First-principles data

SrPb2NdGaTi3O12 (P1) was studied in the free ion's multiplets, where its μ_eff (free f ion, 300 K) equals 3.7 Bohr magnetons. SbAs (R3m) was studied in r2SCAN+D4, where its calculated energy gap equals 0.00 eV. Experiment gives it a band gap of 0 eV (metallic, no gap). Within HSE, Fe8Se18Sn (No. 4) is found to have a calculated energy gap of 0.85 eV. SbTcTi (No. 216) was studied in r²SCAN, where its E_f equals -0.16 eV atom⁻¹.